[Tersoff (force field)] elemental silicon (Si): longitudinal acoustic velocity (polycrystalline average) = 8.673 km/s, speed of sound (shear waves, polycrystal) = 4.950 km/s, Debye characteristic temperature from elastic data = 603.3 K; vs experimental value: longitudinal speed of sound 8433 m/s (diamond structure), transverse speed of sound 5.34 km/s, Debye temperature 645 K (diamond, 300 K)
[bond-order (force field)] sphalerite-type cadmium(II) selenide: longitudinal acoustic velocity (polycrystalline average) = 3.662 km/s, speed of sound (shear waves, polycrystal) = 1.793 km/s, Debye characteristic temperature from elastic data = 198.4 K; vs experimental value: CdSe (P63mc): longitudinal speed of sound 3.63 km/s, transverse speed of sound 1.622 km/s (polycrystal, 295 K, ultrasonic pulse-echo), Debye temperature 181 K
[WC] germanium (Ge) (remark: doubtful: the k-mesh, or the interpolation on it, may be too coarse): longitudinal acoustic velocity (polycrystalline average) = 4.883 km/s, speed of sound (shear waves, polycrystal) = 2.796 km/s, Debye characteristic temperature from elastic data = 322.9 K; vs experimental value: longitudinal speed of sound 5400 m/s, transverse speed of sound 3.18 km/s (298 K, quasi-isotropic), Debye temperature 360 K (diamond, mean value)
[PET-OMAD-S (machine-learned potential)] Ge7C (P-43m): longitudinal acoustic velocity (polycrystalline average) = 5.030 km/s, speed of sound (shear waves, polycrystal) = 2.802 km/s, Debye characteristic temperature from elastic data = 344.4 K
[DFT (LDA)] B1 lutetium(III) nitride (remark: doubtful): longitudinal acoustic velocity (polycrystalline average) = 5.858 km/s, speed of sound (shear waves, polycrystal) = 3.621 km/s, Debye characteristic temperature from elastic data = 510.0 K
[PBE+D3] mercury(II) telluride (HgTe) (F-43m) (remark: doubtful): longitudinal acoustic velocity (polycrystalline average) = 2.595 km/s, speed of sound (shear waves, polycrystal) = 1.102 km/s, Debye characteristic temperature from elastic data = 112.6 K; vs experimental value: longitudinal speed of sound 2.76 km/s (298 K), Debye temperature 143 K (zincblende, T → 0 limit, from elastic constants, ultrasonic pulse superposition)
[DFT-PBE] PdPt3 (Pm-3m): longitudinal acoustic velocity (polycrystalline average) = 4.081 km/s, speed of sound (shear waves, polycrystal) = 1.786 km/s, Debye characteristic temperature from elastic data = 240.8 K
[rigid-ion Morse (force field)] cubic barium zirconium oxide: longitudinal acoustic velocity (polycrystalline average) = 7.170 km/s, speed of sound (shear waves, polycrystal) = 4.096 km/s, Debye characteristic temperature from elastic data = 552.2 K; vs experimental value: Debye temperature 544 K (from elastic constants, ultrasonic pulse echo)
[PET-OMat-S+D3(BJ) (machine-learned potential)] ordered In0.2Ga0.6Al0.2P0.8As0.2 (Cm): longitudinal acoustic velocity (polycrystalline average) = 5.624 km/s, speed of sound (shear waves, polycrystal) = 3.183 km/s, Debye characteristic temperature from elastic data = 378.1 K
[DFT (LDA)] AlSb (F-43m): longitudinal acoustic velocity (polycrystalline average) = 4.760 km/s, speed of sound (shear waves, polycrystal) = 2.671 km/s, Debye characteristic temperature from elastic data = 288.7 K; vs experimental value: longitudinal speed of sound 4.91 km/s, transverse speed of sound 2.84 km/s, Debye temperature 292 K (referred to 0 K)
[SevenNet-0 (machine-learned potential)] zinc blende ZnO: longitudinal acoustic velocity (polycrystalline average) = 5.707 km/s, speed of sound (shear waves, polycrystal) = 2.566 km/s, Debye characteristic temperature from elastic data = 372.1 K; vs experimental value: ZnO (P63mc): longitudinal speed of sound 6.37 km/s (303 K); ZnO (wurtzite, P63mc): Debye temperature 416 K (extrapolated to 0 K); ZnO (zincite, P63mc): transverse speed of sound 2.803 km/s (polycrystal, 298 K, 99% dense, ultrasonic interferometry)
[MACE-MPA-0+D3(BJ) (machine-learned potential)] Ga5AlSb4As2 (C2): longitudinal acoustic velocity (polycrystalline average) = 4.238 km/s, speed of sound (shear waves, polycrystal) = 2.302 km/s, Debye characteristic temperature from elastic data = 256.2 K
[DFT-PBEsol] ordered HfSn0.5Ge0.5O4 (Immm): longitudinal acoustic velocity (polycrystalline average) = 6.591 km/s, speed of sound (shear waves, polycrystal) = 3.551 km/s, Debye characteristic temperature from elastic data = 521.3 K
[DFT-PBE] Si3As4 (P-43m): longitudinal acoustic velocity (polycrystalline average) = 5.140 km/s, speed of sound (shear waves, polycrystal) = 3.046 km/s, Debye characteristic temperature from elastic data = 357.6 K
[PET-OMat-S (machine-learned potential)] zinc blende Si0.5Ge0.5: longitudinal acoustic velocity (polycrystalline average) = 6.133 km/s, speed of sound (shear waves, polycrystal) = 3.736 km/s, Debye characteristic temperature from elastic data = 438.7 K
[PBE+D4] NaCl-type caesium bromide: longitudinal acoustic velocity (polycrystalline average) = 2.266 km/s, speed of sound (shear waves, polycrystal) = 1.209 km/s, Debye characteristic temperature from elastic data = 110.2 K; vs experimental value: CsBr (CsCl type, Pm-3m): longitudinal speed of sound 2.491 km/s (single crystal, 286 K, Hill average of single-crystal constants, ultrasonic pulse), transverse speed of sound 1.408 km/s (single crystal, 298 K, Hill average of single-crystal constants, ultrasonic pulse); CsBr (Pm-3m): Debye temperature 119 K